rhombohedral Ga$_5$In$_2$PSb$_6$ (R3m), at a pressure of 1 GPa by DFT-PBEsol -> calculated electronic band gap 0.0 eV
trigonal Al$_2$In$_2$STe$_3$ (P3m1) by HSE06+D3 -> calculated electronic band gap 1.2 eV
cubic Au$_3$V (Pm$\bar{3}$m), using the VPt$_3$ cell parameters by DFT-HSE06 -> calculated electronic band gap 0.0 eV
trigonal Sn$_2$GeS$_6$ (P$\bar{3}$m1) by TPSS -> calculated electronic band gap 0.8 eV
NbZr3Se6Te2 (P3m1) by OFR2 -> calculated electronic band gap 0.0 eV
hexagonal CuVO$_2$ (P6$_3$/mmc) by DFT-HSE06 (remark: doubtful: the result may owe much to the strain of another method's geometry) -> calculated electronic band gap 0.0 eV
Ti$_2$SSe$_3$, two-dimensional structure, using the Sn$_2$SSe$_3$ cell parameters by DFT-PBEsol (remark: doubtful: the cells may differ in a second way, such as a distortion that only some of them made, so their differences needn't come from the stated change) -> calculated electronic band gap 0.4 eV
C4H8Cl2N8Zn (P21/c), at 3 GPa by HSE06+D3(BJ) -> calculated electronic band gap 5.8 eV
monoclinic Cd$_5$Mg$_2$STe$_6$ (Cm) by DFT-PBEsol -> calculated electronic band gap 0.9 eV
tetragonal AlCu$_3$Pt$_4$ (I4/mmm) by DFT (LDA) -> calculated electronic band gap 0.0 eV
TaCo (Pm-3m) by PBEsol+SOC (remark: not the ground state) -> calculated electronic band gap 0.0 eV
Ag2ZnAsSeS3 (Cm), Cm order with 67% unlike pairs by DFT-r2SCAN (remark: doubtful: the cells may differ in a second way, such as a distortion that only some of them made, so their differences needn't come from the stated change) -> calculated electronic band gap 0.0 eV
tetragonal CdB$_2$O$_4$ (cadmium metaborate) (I4/m) by r2SCAN+D3(BJ) -> calculated electronic band gap 3.2 eV
rhombohedral AgKCl$_3$ (R$\bar{3}$c), +1.6% equibiaxial strain in (0001), other strain components zero by DFT-HSE06 -> calculated electronic band gap 0.0 eV
trigonal AlZnNi$_4$Ti$_2$ (P$\bar{3}$m1), under uniaxial strain of -1.2% in the [1$\bar{1}$00] direction by DFT-HSE06 -> calculated electronic band gap 0.0 eV
rhombohedral Cd$_2$Hg$_3$Te$_5$ (R$\bar{3}$m) by DFT-HSE06 -> calculated electronic band gap 0.0 eV
Ni3Pd2CuSn2 (Pm), on the lattice of Ni3Au2CuSn2 by HSEsol -> calculated electronic band gap 0.0 eV
tetragonal AgAlSe$_2$ (silver aluminum diselenide) (P$\bar{4}$m2), -3% (001) biaxial strain by HSEsol -> calculated electronic band gap 1.8 eV [measured: unstrained AgAlSe2 (I-42d): band gap = 2.55 eV]
Pb3STeSe (C2/m, No. 12) by r2SCANh -> calculated electronic band gap 1.1 eV
tetragonal Au$_4$NbZn$_3$ (P4/mmm) by DFT-PBEsol -> calculated electronic band gap 0.0 eV
α-cristobalite SiO2 (P41212) by sX-LDA -> calculated electronic band gap 7.1 eV [measured: SiO2 (α-quartz, P3121): band gap = 8.9 eV]
monoclinic Ge$_2$Sn$_3$C$_3$ (Pm), under uniaxial strain of +1.5% in the [100] direction by DFT (LDA) -> calculated electronic band gap 0.0 eV
monoclinic CuAu$_3$Re (C2/c), using the MnAu$_3$Cu cell parameters by DFT-PBEsol -> calculated electronic band gap 0.0 eV
monoclinic LaAg$_2$SbTe$_3$S (Pm), using the Na$_2$LaSbTe$_3$S cell parameters by DFT-HSE06 -> calculated electronic band gap 1.0 eV
tetragonal Bi$_2$CuNaO$_2$S$_2$ (P$\bar{4}$m2) by N12-SX -> calculated electronic band gap 1.8 eV
cubic CSe$_2$ (carbon diselenide) (Pa$\bar{3}$), at a pressure of 4 GPa by SCAN -> calculated electronic band gap 2.0 eV
orthorhombic IrMo (Pmma), using the NbIr cell parameters by DFT-r2SCAN -> calculated electronic band gap 0.0 eV
monoclinic GaAuSc (C2/m) by DFT-PBEsol -> calculated electronic band gap 0.0 eV
monoclinic V$_2$AgScO$_7$ (C2), uniaxial strain ∥ [100]: -2.4%, transverse dimensions constant by DFT-HSE06 -> calculated electronic band gap 3.4 eV
ZnS (P63mc), +3% biaxial strain in the (0001) plane by DFT-PBEsol -> calculated electronic band gap 1.8 eV [measured: unstrained ZnS (phase not stated): band gap = 3.68 eV (bulk, approximate value)]
tetragonal MgB$_2$Te$_4$ (I4/m) by DFT (LDA) -> calculated electronic band gap 0.0 eV
orthorhombic MoW$_2$ (Cmcm), +0.8% (001) biaxial strain by DFT-HSE06 -> calculated electronic band gap 0.0 eV